Calculated properties

1. pyrochlore neodymium dititanate: hybrid DFT (HSE06) (remark: 4f levels left out) theoretical direct band gap 4.51 eV
2. Ba3BeO3(O2) in P21: DFT (PBEsol) theoretical direct band gap 2.46 eV
3. H2Si2O3 in R-3: hybrid DFT (HSE06) theoretical direct band gap 8.23 eV
4. Mg15OsBr6Cl26 in R-3m: hybrid DFT (HSE06) theoretical direct band gap 3.76 eV, theoretical E_gap with SO coupling 3.45 eV
5. baddeleyite-type tantalum oxynitride: hybrid DFT (HSE06) theoretical direct band gap 3.40 eV, theoretical E_gap with SO coupling 3.16 eV, ρ 11.01 g/cc, energy above the lowest-energy combination of other phases -38 meV per atom; vs expt.: smallest direct gap = 2.67 eV (powder, optical), band gap = 2.5 eV (approximate value)
6. scandium(III) telluride (Sc2Te3) in R-3: r2SCAN+rVV10 theoretical direct band gap 0.60 eV
7. iron(II) telluride (FeTe) in Cmc2_1: hybrid DFT (HSE06) theoretical direct band gap 2.39 eV
8. Cs3BiS4 in Pnma: hybrid DFT (HSE06) theoretical direct band gap 2.31 eV, theoretical E_gap with SO coupling 2.31 eV
9. CuHgTeBr in Pmma: HSE06+D3 theoretical direct band gap 1.49 eV, ρ 7.18 g/cc
10. CuInHfSe3 in Cmcm: hybrid DFT (HSE06) theoretical direct band gap 0.94 eV, theoretical E_gap with SO coupling 0.94 eV
11. TlSbO3 in P-31c: r2SCAN+rVV10 theoretical direct band gap 2.75 eV
12. BeAl2SnN4 in Cm: DFT (r2SCAN) theoretical direct band gap 3.00 eV
13. SrGeOSe2 in P2_12_12_1: hybrid DFT (HSE06) theoretical direct band gap 3.73 eV; vs expt.: band gap = 3.16 eV (orthorhombic)
14. lithium gallate (LiGaO2) in Pnma: hybrid DFT (HSE06) theoretical direct band gap 5.62 eV; vs expt.: LiGaO2 (orthorhombic, Pna21): band gap = 5.6 eV
15. Ca3Mg2WSi2O12 in I4_1/acd: hybrid DFT (HSE06) theoretical direct band gap 4.24 eV
16. Be24C9N4 in I4/m: hybrid DFT (HSE06) theoretical direct band gap 2.48 eV
17. Bi5GaSi6O21 in P1: B3LYP theoretical direct band gap 5.01 eV, ρ 5.67 g/cc, energy above the lowest-energy combination of other phases 89 meV per atom
18. K3InAs2 in Ibam: hybrid DFT (HSE06) theoretical direct band gap 1.30 eV, theoretical E_gap with SO coupling 1.23 eV
19. cobaltic oxide (Co2O3) in Pbcn: r2SCAN+U theoretical direct band gap 2.31 eV
20. Al5SbSi2Te4 in C2/m: hybrid DFT (HSE06) theoretical direct band gap 1.38 eV, theoretical E_gap with SO coupling 1.30 eV
21. hafnium molybdate (HfMo2O8) in C222: hybrid DFT (HSE06) theoretical direct band gap 1.41 eV, ρ 5.87 g/cc, energy above the lowest-energy combination of other phases 123 meV per atom
22. tetragonal BTO in P4mm: hybrid DFT (HSE06) theoretical direct band gap 3.77 eV; vs expt.: smallest direct gap = 3.05 eV (298 K, optical absorption)
23. La2AlVO6 in C2/m: hybrid DFT (HSE06) theoretical direct band gap 2.84 eV, ρ 6.56 g/cc, energy above the lowest-energy combination of other phases 10 meV per atom
24. BaBiSbO6 in P312: hybrid DFT (HSE06) theoretical direct band gap 3.38 eV, theoretical E_gap with SO coupling 3.36 eV